Calculated properties

In experiments on PbZrO3 (Amm2), a = 4.134, b = 5.89, c = 5.897 Å (diffraction, on the paper's own axes). In experiments on unstrained PbZrO3 (Pbam), the density is 8.3 g/cm³. According to DFT-r2SCAN, PbZrO₃ (PZO) (No. 38) (+0.8% (001) biaxial strain) has a lattice constant a of 4.171 Å, a unit-cell edge length b of 5.943 Å, a unit-cell edge length c of 5.978 Å, a mass density of 7.764 g/cm3, a mean nearest-neighbour (NN) spacing of 2.106 Å and a minimum first-shell distance around Zr of 2.025 Å.
At the DFT (LDA) level, Zn₃S₂Te (No. 156) (-1% (0001) biaxial strain) shows a lattice constant a of 3.879 Å, a unit-cell edge length c of 9.682 Å, a mass density of 5.104 g/cm3, a mean nearest-neighbour (NN) spacing of 2.335 Å, a minimum first-shell distance around Te of 2.506 Å and a longest Te bond length in the first coordination shell of 2.590 Å.
Measurements on Na4B2O5 (C2/c) find a = 10.618, b = 8.015, c = 6.287 Å (on the paper's own axes). At the DFT-PBE level, Na₄B₂O₅ (No. 15) (+1% (100) biaxial strain) shows a lattice constant a of 10.62 Å, a unit-cell edge length b of 8.149 Å, a unit-cell edge length c of 6.474 Å, a mass density of 2.444 g/cm3, a mean nearest-neighbour (NN) spacing of 1.739 Å and a minimum first-shell distance around O of 1.371 Å.
At the DFT-PBEsol level, Sc₂Fe₁₇C₃ (No. 166) (-1.2% axial strain in the [0001] direction) shows a lattice constant a of 8.314 Å, a unit-cell edge length c of 12.13 Å, a mass density of 7.375 g/cm3, a mean nearest-neighbour (NN) spacing of 2.008 Å, a minimum first-shell distance around Fe of 1.820 Å and a longest Fe bond length in the first coordination shell of 2.939 Å.
Measurements on Li2ZrF6 (P-31m) find a = 4.97, c = 4.66 Å. According to DFT-PBEsol, trigonal lithium hexafluorozirconate has a lattice constant a of 4.967 Å, a unit-cell edge length c of 4.637 Å, a mass density of 3.672 g/cm3 and a mean nearest-neighbour (NN) spacing of 2.014 Å.
As measured, unstrained NaAuF4 (I4/mcm) has a = 5.64, c = 10.49 Å (powder diffraction). As measured, unstrained NaAuF4 (KBrF4 type, I4/mcm) has a density of 5.88 g/cm³ (powder, X-ray density). At the DFT-PBE level, NaAuF₄ (sodium tetrafluoroaurate) (No. 140) (+2% (110) biaxial strain) shows a lattice constant a of 5.837 Å, a unit-cell edge length c of 10.91 Å, a mass density of 5.292 g/cm3, a mean nearest-neighbour (NN) spacing of 2.061 Å, a minimum first-shell distance around Na of 2.534 Å and a longest Na bond length in the first coordination shell of 2.566 Å.
According to rVV10, WSeTe (No. 8) (-0.8% (001) biaxial strain) has a lattice constant a of 28.07 Å, a unit-cell edge length b of 3.444 Å, a unit-cell edge length c of 6.019 Å, a mass density of 9.103 g/cm3, a mean nearest-neighbour (NN) spacing of 2.637 Å and a minimum first-shell distance around Te of 2.741 Å.
According to DFT-PBEsol, Nb₄C₃Hf (No. 194) (-1.5% (0001) biaxial strain) has a lattice constant a of 3.076 Å, a unit-cell edge length c of 25.62 Å, a mass density of 9.274 g/cm3, a mean nearest-neighbour (NN) spacing of 2.284 Å, a minimum first-shell distance around Nb of 2.141 Å and a longest Nb bond length in the first coordination shell of 2.220 Å.
As measured, unstrained Ti2O3 (corundum, R-3c) has a = 5.157, c = 13.61 Å (296 K, X-ray diffraction). As measured, unstrained Ti2O3 (trigonal, R-3c) has a density of 4.6 g/cm³. According to DFT-PBEsol, tistarite (titanium(III) oxide) (+3% (0001) biaxial strain) has a lattice constant a of 5.196 Å, a unit-cell edge length c of 13.45 Å, a mass density of 4.554 g/cm3, a mean nearest-neighbour (NN) spacing of 2.026 Å, a minimum first-shell distance around O of 2.026 Å and a longest O bond length in the first coordination shell of 2.072 Å.
At the DFT-PBEsol level, Pb2TiSnO6 (P4/mmm) shows a lattice constant a of 4.010 Å, a unit-cell edge length c of 7.967 Å, a mass density of 8.774 g/cm3 and a mean nearest-neighbour (NN) spacing of 2.131 Å.
At the DFT-PBEsol level, NaLiTi₂O₄ (No. 12) (+2% (001) biaxial strain) shows a lattice constant a of 10.82 Å, a unit-cell edge length b of 2.979 Å, a unit-cell edge length c of 5.033 Å, a mass density of 3.934 g/cm3, a mean nearest-neighbour (NN) spacing of 2.086 Å and a minimum first-shell distance around O of 2.027 Å.
According to DFT-PBE, Hf₂ZrTiO₈ (No. 115) (at 1.5 GPa) has a lattice constant a of 3.548 Å, a unit-cell edge length c of 10.43 Å, a mass density of 7.891 g/cm3, a mean nearest-neighbour (NN) spacing of 2.028 Å, a minimum first-shell distance around Zr of 2.052 Å and a longest Zr bond length in the first coordination shell of 2.052 Å.